Simulation summary

Formula & Symmetry & System & expt. & Functional & Calculated maximum gap around the Fermi energy [eV] & Calculated gap between the highest occupied and lowest unoccupied levels [eV] \\
\hline
ordered In₀.₅Ga₀.₅Se₀.₅Te₀.₅ & R3m & I_Te center, -1.5% biaxial strain in the (0001) plane (indexed on the ordered cell), 25% I doping & - & PBEsol+D3(BJ) & 0.368 & 0.000 \\
MgSc2S4 & I41/amd & - & MgSc2S4 (Fd-3m): band gap 3.0 eV (powder, 300 K, optical) & HSEsol & 2.542 & 2.542 \\
luzonite-type In₀.₂₅Ga₀.₇₅N & - & Eu_In center, 1 of 4 replaced & In0.25Ga0.75N (alloy, wurtzite, P63mc): band gap 2.71 eV (film, spectroscopic ellipsometry) & DFT-PBE & 0.549 & 0.000 \\
ordered Ga₀.₅Al₁.₅BN₃ & Cm & Alᵢ⁰ center, 36-atom host supercell & - & DFT-r2SCAN & 1.120 & 0.631 \\